Calculated properties

calcium manganese oxide (Ca4MnO5) (space group C2/m, no. 12) by r2SCAN+U -> mass density 3.72 g cm⁻³, signed distance to the hull of all other phases (positive above) 16 meV/atom
MgSrP2O7 (space group P2_1/c, no. 14) by r²SCAN -> E_f -2.90 eV per atom
orthorhombic perovskite FeSmO3 by r2SCAN+U -> volume per atom 11.7 Å³/atom; vs experiment: volume = 11.64 Å³/atom (296 K, diffraction)
rubidium titanium chloride (RbTiCl4) (space group Cmcm, no. 63) by r2SCAN+U+rVV10 -> mass density 2.76 g cm⁻³, signed distance to the hull of all other phases (positive above) 57 meV/atom
cesium silver oxide (CsAg3O2) (space group P-3m1, no. 164) by r²SCAN -> mass density 5.34 g cm⁻³, signed distance to the hull of all other phases (positive above) 54 meV/atom, atomization energy per atom 2.96 eV per atom
yttrium copper magnesium sulfide (YCuMgS3) (space group Cmcm, no. 63) by HSE06 -> calculated VBM–CBM gap 2.13 eV
zinc indium sulfide (ZnIn2S4) (space group C222_1, no. 20), non-spin-polarized by r2SCAN+rVV10 -> mass density 4.17 g cm⁻³, atomization energy per atom 3.52 eV per atom; vs experiment: ZnIn2S4 ((III)a layered polytype, R3m): density = 4.38 g/cm³
iron niobium oxide (FeNbO4) (space group I4_1md, no. 109) by r2SCAN+rVV10 -> max. atomic moment 3.86 μ_B, spontaneous magnetization 0.00 T, energy gain of the FM state over the most stable alternative spin configuration -129 meV per magnetic atom
Pb5Ge3O11 (space group P-6) by r²SCAN -> mass density 7.32 g cm⁻³, signed distance to the hull of all other phases (positive above) 1 meV/atom, atomization energy per atom 4.56 eV per atom; vs experiment: Pb5Ge3O11 (hexagonal): density = 7.29 g/cm³ (single crystal, 293 K)
HfYO2N (space group P1, no. 1) by r²SCAN -> volume per atom 12.9 Å³/atom
bismuth selenide (Bi2Se3) (space group P2_1/m, no. 11) by HSE06+D3 -> calculated VBM–CBM gap 0.82 eV; vs experiment: Bi2Se3 (phase not stated): band gap = 0.3 eV (approximate value)
strontium lutetium tantalum oxide (Sr2LuTaO6) (space group R-3, no. 148) by HSE06 -> calculated VBM–CBM gap 5.48 eV
AgBiW2O8 (space group I-4) by DD-r2SCANH with spin-orbit coupling -> calculated VBM–CBM gap 3.94 eV
iron oxide (Fe9O10) (space group P-1, no. 2) by r2SCAN+U -> volume per atom 10.4 Å³/atom
lithium manganese vanadium fluoride (Li2MnVF6) (space group R3, no. 146), element: V by PBEsol+U+V (U and V by linear response) -> maximum local magnetic moment (PBEsol+U+V) 4.19 μ_B
intermetallic CsRbAu2 (space group Fm-3m, no. 225) by HSE06 -> calculated direct band gap 1.65 eV
silver zirconium fluoride (Ag7ZrF15) (space group Cm, no. 8) by HSE06 -> calculated direct band gap 2.02 eV, mass density 5.27 g cm⁻³
intermetallic CeNb5Ru4 (space group P4/m, no. 83) by r²SCAN -> magnetic moment per atom 0.00 μB/atom
cubic ZrCoF6 (space group Fm-3m, no. 225) by PBE -> mass density 3.25 g cm⁻³, signed distance to the hull of all other phases (positive above) -32 meV/atom, atomization energy per atom 5.26 eV per atom
Sn5Sb2Te6Se2 (space group P-3m1, no. 164), gap: HSE06, wavelength: 589, thickness: 500 by r2SCAN+rVV10 with independent particles and HSE06's gap -> IPA optical dielectric constant 43.94
lithium niobium oxide (LiNbO3) (space group Cmme, no. 67) by r²SCAN -> mass density 2.66 g cm⁻³, signed distance to the hull of all other phases (positive above) 166 meV/atom, atomization energy per atom 5.94 eV per atom; vs experiment: LiNbO3 (trigonal, R3c): density = 4.64 g/cm³ (X-ray density)
As2S3 (space group Cc, no. 9) by vdW-DF-cx -> E_f -0.12 eV per atom; vs experiment: As2S3 (P21/c): formation enthalpy = -91.61 kJ/mol (298 K, fluorine bomb calorimetry)
molybdenum rhenium phosphide (MoRe3P2) (space group Pmn2_1, no. 31) by r²SCAN -> magnetic moment per atom 0.00 μB/atom
SiNF (space group Pmn2_1, no. 31) by optB86b-vdW -> volume per atom 11.6 Å³/atom
intermetallic YNi4Sn (space group F-43m, no. 216), double counting: fixed, kelvin: 600 by PBEsol+DMFT at 600 K with a fixed double counting, paramagnetic -> calculated paramagnetic-phase band gap from dynamical mean-field theory 0.0 eV, effective mass enhancement from dynamical mean-field theory 1.5, Sommerfeld coefficient γ per formula unit from DMFT 19.7 mJ/(mol K²), maximum persistent local moment μ_loc (one Cartesian component, paramagnetic DMFT) 0.1 μ_B, largest DMFT instantaneous on-site magnetic moment (z component) 1.01 μ_B
InNaCl2F2 (space group P2/c, no. 13) by r2SCAN+rVV10 -> magnetic moment per atom 0.00 μB/atom
Pd6AuCd (space group P-6m2) by r²SCAN -> mass density 12.51 g cm⁻³, signed distance to the hull of all other phases (positive above) 9 meV/atom, atomization energy per atom 3.81 eV per atom, D(EF) 0.80 per eV per atom
EuLi2SiO4 (space group I-42m, no. 121) by PBEsol -> f-electron excitation energy to the unoccupied bands in the Hubbard-I approximation 2.8 eV
rubidium silver nickel fluoride (RbAgNi2F6) (space group Fm-3m, no. 225) by r2SCAN+U -> E_f -2.24 eV per atom
cobalt oxide (CoO) (space group R3m, no. 160) by r2SCAN+U -> max. atomic moment 2.50 μ_B, spontaneous magnetization 0.00 T, magnitude of the spin polarisation P at the Fermi energy 0.0 %, energy gain of the FM state over the most stable alternative spin configuration -36 meV per magnetic atom; vs experiment: CoO (Fm-3m): ordered moment = 3.8 μB (for Co, bulk)
intermetallic TaZn (space group Fd-3m, no. 227) by r²SCAN -> calculated VBM–CBM gap 0.00 eV
Na2PdGeO4 (space group P4/nmm), no spin by r²SCAN -> volume per atom 14.8 Å³/atom